Calculated properties

Calculations on Ru in Fm-3m with PW91 yield a bulk modulus B of 307 GPa. Measurements on Ru (hcp, P63/mmc) find a bulk modulus of 319.1 GPa (powder, 300 K, XRD compression curve to 151 GPa).